Calculations on TaNbPd2 (Pccm) (2 + 2 superlattice) with PET-MAD-S 1.6 (machine-learned potential) yield a bulk modulus of 186 GPa.

With GGA-PBEsol, we obtain for Zr2PtCo3Si2Ge2 (Pmm2, No. 25) (SL with (m, n) = (1, 1)) a density of states within about 0.4 eV of the Fermi level of 0.526 states/eV per atom.

Calculations on ZrSe (Cmcm) with AM05 (remark: doubtful: it includes the strain energy of another functional's geometry) yield a formation energy of -1.38 eV/atom.

Calculations on SnSe (P2_1/m, No. 11) with r2SCAN+rVV10 yield a hole mass (harmonic mean over directions) of 0.127 m_e. Measurements on SnSe (Pnma) find a hole mass of 0.35 m_e (photoemission).

With r2SCAN-L, we obtain for ZrTiPt2Ni2Cd2 (P-4m2) (2 + 2 superlattice) a density of states within about 0.4 eV of the Fermi level of 0.709 states/eV per atom.

Calculations on antifluorite Mg2C with PBEsol+D3 yield a longitudinal speed of sound in a polycrystal of 9.248 km/s, a transverse speed of sound in a polycrystal of 5.850 km/s and an elastic Debye temperature of 807.7 K.

Calculations on CsRbBr2Cl4 (R-3m, No. 166) (SL with (m, n) = (1, 1)) with GGA-PBEsol yield a hole mass (harmonic mean over directions) of 1.912 m_e.

With GGA-PBEsol, we obtain for Rh4Co2Al3Pt3 (Cmmm, No. 65) (SL with (m, n) = (1, 1)) a formation energy of -0.40 eV/atom.